C5H8NO8PSr2 (P-1): calculated and measured properties

Volume: calculated: r2SCAN+rVV10 10.61 Å³/atom | measured: 10.93 Å³/atom (295 K, diffraction)